Computed values

Compound & Space group & Case & Method & Remark & Result & measured \\
\hline
NbWS3Se & P3m1 & neutral H_i, 24-atom cell & PBE+D3(BJ) & - & DOS within ~0.4 eV of EF 0.280 states/eV per atom & - \\
galena (PbS) & Fm-3m & (110) facet, 10.4 Å film & MACE-MPA-0 (machine-learned potential) & - & surface energy γ 0.37 J/m2 & - \\
orthorhombic tridymite (SiO2) & C2221 & (110) surface, 13.1 Å film & PBE & - & E_vac − E_VBM 6.63 eV & SiO2 (amorphous): ionisation energy 9.4 eV \\
OsRuFe6C8 & R3 & - & PET-OMat-S (machine-learned potential) & - & Voigt–Reuss–Hill shear modulus 110.5 GPa; aggregate Young's modulus Y (VRH) 281.0 GPa; elastic constant C11 383.1 GPa; elastic constant C12 134.0 GPa; elastic constant C13 84.39 GPa; elastic constant C33 477.2 GPa & - \\
Li3NbS4 & P-43m & - & PBE & - & longitudinal acoustic velocity (polycrystalline average) 3.279 km/s; transverse acoustic velocity vT in polycrystalline form 1.908 km/s; Debye temperature ΘD from the average sound velocity 205.1 K & - \\
CaSeO4 & I41/a & (001) surface, 11.6 Å film & PBE & - & surface energy γ 0.35 J/m2 & - \\
Ge3Si2C & Cm & Bi_Ge (next to 1 C), 1 in 18 & PBE & doubtful: it includes the strain energy of another functional's geometry & substitution energy 1.77 eV & - \\
Hf2Co3GeSi3 & Amm2 & - & MACE-MPA-0 (machine-learned potential) & - & Voigt–Reuss–Hill shear modulus 55.72 GPa; aggregate Young's modulus Y (VRH) 150.1 GPa; frequency of the highest optical mode at Γ in the computed cell 356.3 1/cm; polycrystalline Poisson's ratio ν (Hill average) 0.347; longitudinal acoustic velocity (polycrystalline average) 5.124 km/s; transverse acoustic velocity vT in polycrystalline form 2.483 km/s & - \\
BiSbTe3 & P1 & neutral V_Te (site 9 of 9), 30-atom cell, from the pure elements & PET-MAD-S 1.6+D3(BJ) (machine-learned potential) & - & E_form 1.71 eV & - \\
MnP-type NiGe & - & (001) facet, 5.8 Å film & LDA & - & DOS within ~0.2 eV of EF 0.570 states/eV per atom & - \\
MgZn2Te3 & Imm2 & (100) surface, 10.9 Å film & WC & - & calculated Eg^dir 1.924 eV & - \\
PdTeSe & P3m1 & (11-20) facet, 3.9 Å film & PBE & - & calculated Eg^dir 0.551 eV & - \\
W4Mo3 & I4/mmm & (001) facet, 11.0 Å film & r²SCAN & - & surface energy γ 4.33 J/m2 & - \\
CdSbS2Br & C2/m & Se_Br, 25% Se & HSE06 & - & calculated highest occupied to lowest unoccupied eigenvalue gap 1.205 eV; net spin magnetisation per cell 1 μB; maximum local spin moment 0.536 μB & - \\
RbAsO2 & Pbcm & - & r²SCAN & - & cell volume per atom 19.9 Å3/atom & volume 19.13 Å³/atom (diffraction) \\
dhcp Co & - & - & PET-OMat-S (machine-learned potential) & - & cell volume per atom 10.8 Å3/atom & Co (Fm-3m): volume 11.13 Å³/atom (diffraction) \\